Simulation summary

KBrF2 [R-3m] by PBEsol (remark: without LO-TO splitting) => ω$_{max}$(Γ) 461 1/cm
C2 Si1 Zr1 [P-4m2, no. 115] by HSE06 (remark: without LO-TO splitting) => ω$_{max}$(Γ) 763 1/cm
Mo$_{2}$Ru$_{7}$Co$_{3}$ intermetallic [Pm, no. 6] by SevenNet-0 (machine-learned potential) (remark: without LO-TO splitting) => ω$_{max}$(Γ) 258 1/cm
AuCuGaAl intermetallic [F-43m, no. 216] by PBEsol (remark: without LO-TO splitting) => ω$_{max}$(Γ) 207 1/cm
Cu$_{7}$In intermetallic [Fm-3m, no. 225] by PET-OMat-S (machine-learned potential) (remark: without LO-TO splitting) => ω$_{max}$(Γ) 251 1/cm
rubidium zinc arsenide (RbZn$_{4}$As$_{3}$) [P4/mmm, no. 123], +1% equibiaxial strain in (001), other strain components zero by PBEsol (remark: without LO-TO splitting) => ω$_{max}$(Γ) 222 1/cm
Sc6 Se4 Te1 [C2/m, no. 12] by MACE-MPA-0 (machine-learned potential) (remark: without LO-TO splitting) => ω$_{max}$(Γ) 236 1/cm
Ti6CoPt [I4/mmm] by PBEsol (remark: without LO-TO splitting) => ω$_{max}$(Γ) 284 1/cm
Pd$_{8}$Sn$_{3}$ intermetallic [C2/m, no. 12] by PBEsol (remark: without LO-TO splitting) => ω$_{max}$(Γ) 205 1/cm
manganese cobalt hafnium silicide (MnCoHfSi$_{2}$) [I-4m2, no. 119] by LDA (remark: without LO-TO splitting) => ω$_{max}$(Γ) 492 1/cm
ordered Si$_{0.5}$Ge$_{0.375}$Sn$_{0.125}$ [Pmm2, no. 25], under biaxial strain of +4.5% in the (010) plane by PBEsol (remark: without LO-TO splitting) => ω$_{max}$(Γ) 371 1/cm
Hf6CoTe2 [P-62m] by PET-OMat-S (machine-learned potential) (remark: without LO-TO splitting) => ω$_{max}$(Γ) 188 1/cm
C$_{5}$H$_{9}$NO$_{3}$S [P1, no. 1], at 3 GPa by HSE06+D3(BJ) (remark: without LO-TO splitting) => ω$_{max}$(Γ) 3506 1/cm [measured: C5H9NO3S (P1) at ambient pressure: highest zone-centre phonon = 3390 cm⁻¹ (FTIR)]
rocksalt tantalum monocarbide by BLYP (remark: without LO-TO splitting) => ω$_{max}$(Γ) 498 1/cm
Ba$_{3}$GaAlSn$_{2}$ intermetallic [Imm2, no. 44] by HSE06 (remark: without LO-TO splitting) => ω$_{max}$(Γ) 332 1/cm
δ-TaN [Fm-3m] by PBEsol (remark: without LO-TO splitting) => ω$_{max}$(Γ) 410 1/cm
ScAl2GaN4 [Cmmm] by SevenNet-l3i5 (machine-learned potential) (remark: without LO-TO splitting) => ω$_{max}$(Γ) 746 1/cm
barium yttrium lithium telluride (BaYLiTe$_{3}$) [Cmcm, no. 63] by PET-OMAD-S (machine-learned potential) (remark: without LO-TO splitting) => ω$_{max}$(Γ) 344 1/cm
NiAu$_{8}$In$_{5}$ intermetallic [Amm2, no. 38] by MACE-MPA-0 (machine-learned potential) (remark: doubtful: it relaxed to a cell whose proportions differ from the given one's by over 8%; without LO-TO splitting) => ω$_{max}$(Γ) 152 1/cm
LaAuGa2Al4 [P4/mmm] by PBEsol (remark: without LO-TO splitting) => ω$_{max}$(Γ) 342 1/cm
CoCu$_{4}$ intermetallic [P4$_{2}$/m, no. 84] by EAM (force field) (remark: without LO-TO splitting) => ω$_{max}$(Γ) 287 1/cm
TiPdCuIn intermetallic [F-43m, no. 216] by PET-OMat-S (machine-learned potential) (remark: without LO-TO splitting) => ω$_{max}$(Γ) 191 1/cm
ordered FeSn$_{0.8}$Si$_{0.2}$ [P4/mmm, no. 123] by PBEsol (remark: without LO-TO splitting) => ω$_{max}$(Γ) 361 1/cm
cadmium aluminate (CdAl$_{2}$O$_{4}$) [R3m, no. 160] by r2SCAN+D3(BJ) (remark: without LO-TO splitting) => ω$_{max}$(Γ) 818 1/cm
B3 In3 P1 Sb5 [Pmm2, no. 25] by PET-MAD-S 1.6 (machine-learned potential) (remark: without LO-TO splitting) => ω$_{max}$(Γ) 732 1/cm
C2 Hf1 Si1 [P6$_{3}$mc, no. 186] by PET-OMat-S (machine-learned potential) (remark: without LO-TO splitting) => ω$_{max}$(Γ) 790 1/cm
lithium molybdenum oxide (Li$_{6}$MoO$_{6}$) [R-3, no. 148] by HSE06 (remark: without LO-TO splitting) => ω$_{max}$(Γ) 787 1/cm
CoPd2Pt4 [R3m] by MACE-MPA-0 (machine-learned potential) (remark: without LO-TO splitting) => ω$_{max}$(Γ) 235 1/cm
W3MoCu2Al10 [P4/mmm] by PET-OMat-S (machine-learned potential) (remark: without LO-TO splitting) => ω$_{max}$(Γ) 437 1/cm
calcium tantalum cobalt silicide (Ca$_{2}$TaCo$_{4}$Si$_{3}$) [P-4m2, no. 115] by SevenNet-0 (machine-learned potential) (remark: without LO-TO splitting) => ω$_{max}$(Γ) 348 1/cm
plutonium iridium boride (PuIr$_{3}$B$_{2}$) [P6/mmm, no. 191], under biaxial strain of +2.4% in the (0001) plane by PBEsol (remark: without LO-TO splitting) => ω$_{max}$(Γ) 644 1/cm
FePd$_{2}$Ni$_{5}$ intermetallic [I4/mmm, no. 139] by PET-OMat-S (machine-learned potential) (remark: without LO-TO splitting) => ω$_{max}$(Γ) 276 1/cm